{"formula": "wolframite indium orthotantalate", "sg": "P2/c, no. 13", "xc": "DD-r2SCANH with spin-orbit coupling", "energy by which the lowest direct gap exceeds the band gap with the DD-r2SCANH functional [eV]": 0.18}
{"formula": "Ga₂MgGeN₄", "sg": "I4̄2m, no. 121", "case": "start: r²SCAN", "xc": "GW (G0W0 from r2SCAN)", "calculated band gap Eg [eV]": 3.8}
{"formula": "Sn₃Ti₂O₁₀", "sg": "P4̄2₁m, no. 113", "xc": "r2SCAN", "volume [Å3/atom]": 11}
{"formula": "MgPSe₂S", "sg": "C2/m, no. 12", "xc": "r2SCAN+rVV10", "crystallographic density Dx [g/cc]": 3.55, "signed distance to the hull of all other phases (positive above) [meV per atom]": 3, "atomization energy per atom [eV atom⁻¹]": 3.56}
{"formula": "Hg2CdZnS4", "sg": "I-42m", "case": "interstitial C", "xc": "the study of a defect in DD-RSH-CAM (with r2SCAN's lattice and size correction)", "DD-RSH-CAM donor ionization energy [eV]": 0.08}
{"formula": "Tb₄TlSe₃", "sg": "I4/mmm, no. 139", "xc": "r2SCAN+rVV10", "volume [Å3/atom]": 25}
{"formula": "In₂CdGeN₄", "sg": "I4̄2m, no. 121", "xc": "r2SCAN", "crystallographic density Dx [g/cc]": 6.82, "signed distance to the hull of all other phases (positive above) [meV per atom]": 12, "atomization energy per atom [eV atom⁻¹]": 3.69}
{"formula": "Ho2Al3Si2", "sg": "C2/m", "case": "(001) surface", "xc": "r2SCAN", "vacuum work function [eV]": 3.8}
{"formula": "DySbTe3", "sg": "R3m", "xc": "an optimally tuned hybrid", "remark": "4f levels left out", "calculated band gap Eg [eV]": 0.8}
{"formula": "Pa₂Pb₂O₇", "sg": "Fd3̄m, no. 227", "xc": "r2SCAN", "calculated band gap Eg [eV]": 1.6}
{"formula": "In₃Zr₅Si", "sg": "P6₃/mcm, no. 193", "xc": "r2SCAN+rVV10", "net spin moment [μ_B/atom]": 0.0}
{"formula": "zirconium tritelluride", "sg": "P2₁/m, no. 11", "xc": "optB86b-vdW", "formation energy [eV atom⁻¹]": -0.7}
{"formula": "Pd₄Mg₃Si", "sg": "P4/mmm, no. 123", "xc": "r2SCAN+rVV10", "net spin moment [μ_B/atom]": 0.0}
{"formula": "Al₄SiO₈", "sg": "C2/m, no. 12", "xc": "PBEsol", "elastic shear modulus [GPa]": 109, "elastic modulus (E) [GPa]": 275}
{"formula": "cristobalite-type boron orthophosphate", "xc": "r2SCAN", "net spin moment [μ_B/atom]": 0.0}
{"formula": "ZrMgN₂", "sg": "R3̄m, no. 166", "case": "neutral N monovacancy (VN), nitrogen chemical potential at its upper limit", "xc": "r2SCAN", "defect formation energy [eV]": 3.7}
{"formula": "AcPt2Al", "sg": "P63/mmc", "xc": "r2SCAN", "formation energy [eV atom⁻¹]": -1.2}
{"formula": "Ir₃Ge₇(211) surface", "sg": "Im3̄m, no. 229", "xc": "r2SCAN", "vacuum work function [eV]": 4.7}
{"formula": "orthorhombic zinc tin nitride", "sg": "Pna2₁, no. 33", "xc": "HSE06", "calculated Eg^dir [eV]": 1.33, "calculated electronic band gap Eg with SOC included [eV]": 1.33}
{"formula": "galena (PbS)", "sg": "Fm-3m", "case": "(100) surface", "xc": "HSE06, as a correction to r2SCAN+rVV10", "IP (HSE06, most stable facet) [eV]": 4.39, "HSE06 electron affinity [eV]": 3.56, "expt.": "PbS (Fm-3m): ionisation energy 5 eV (photoemission threshold), electron affinity 4.6 eV (300 K)"}
{"formula": "Hf2B3", "sg": "Cmcm", "case": "interstitial Mg", "xc": "r2SCAN", "remark": "with one B atom pushed out of its site", "voltage on addition of one Mg atom [V]": -3.16, "effective volume of one added magnesium atom [Å³]": 25.2}
{"formula": "ordered Mg₀.₂Hg₀.₈S", "sg": "I4̄m2, no. 119", "case": "H in an interstitial position (Hᵢ)", "xc": "the study of a defect in HSE06 (with r2SCAN+rVV10's lattice and size correction)", "E_f(H_i⁺, EF = E_VBM) from HSE06 referenced to H₂(g) [eV]": 0.04}
{"formula": "Co₂PuB₂", "sg": "I4/mmm, no. 139", "xc": "r2SCAN", "γ (most stable face and termination) [J m-2]": 1.08}
{"formula": "In₂TeSe₄", "sg": "I4/m, no. 87", "case": "neutral Se monovacancy (VSe)", "xc": "r2SCAN+rVV10", "energy to create a vacancy of the most electronegative constituent [eV]": 1.72, "total magnetic moment difference (cell with one vacancy minus perfect cell) [μB]": 0.00}
{"formula": "lutetium sesquioxide", "sg": "Ia3̄, no. 206", "case": "Mn in an interstitial position (Mnᵢ)", "xc": "r2SCAN", "single-atom manganese binding energy in the host [eV]": -5.39, "effective volume of one added manganese atom [Å³]": 7.4, "total magnetic moment of the cell with one extra Mn atom relative to the pristine cell [μB]": 3}
{"formula": "digallium pentatelluride", "sg": "I4/m, no. 87", "xc": "r2SCAN+rVV10", "elongation of the Wulff polyhedron": 1.36, "Wulff shape flatness": 1, "percentage of total facet area from the dominant form in the equilibrium morphology [%]": 27, "mean specific surface energy of the Wulff polyhedron [J m-2]": 0.38, "nanoparticle formation energy (size 5 nm) [eV atom⁻¹]": -0.192, "particle sphericity from the Wulff construction": 0.94}
{"formula": "MoTa₄S₁₀", "sg": "Cmcm, no. 63", "xc": "r2SCAN+rVV10", "volume [Å3/atom]": 19}
{"formula": "KPdGa2Ge", "sg": "C2221", "xc": "r2SCAN+rVV10", "compression modulus [GPa]": 65}
{"formula": "BiY₃O₇", "sg": "Cmcm, no. 63", "xc": "r2SCAN", "volume [Å3/atom]": 14}
{"formula": "Ni₃CoSi₄", "sg": "P2₁/m, no. 11", "xc": "r2SCAN", "elongation of the Wulff polyhedron": 1.1, "Wulff shape flatness": 1.087, "percentage of total facet area from the dominant form in the equilibrium morphology [%]": 20, "mean specific surface energy of the Wulff polyhedron [J m-2]": 1.98, "nanoparticle formation energy (size 5 nm) [eV atom⁻¹]": -0.282, "particle sphericity from the Wulff construction": 0.94}
{"formula": "scheelite hafnium germanate", "case": "element: O, temperature: 1200, vacancies: 2", "xc": "PET-MAD, by classical dynamics", "remark": "an upper limit", "log10 O self-diffusivity (or upper limit) in MD simulations with a universal machine-learned force field at T = 1200 K and 2% O-site vacancy concentration [cm²/s]": -8.16, "base-10 logarithm of the oxygen ion conductivity (or its upper limit) at 1200 K with 2% vacancies on the oxygen sublattice from molecular dynamics using a universal machine-learning potential [S/cm]": -2.36}
{"formula": "ZnAs2", "sg": "I4122", "xc": "HSE06", "calculated Eg^dir [eV]": 1.55, "calculated electronic band gap Eg with SOC included [eV]": 1.08, "expt.": "ZnAs2 (P21/c): band gap 0.9 eV (298 K); ZnAs2 (monoclinic, P21/c): band gap 1.05 eV (exciton optical spectroscopy)"}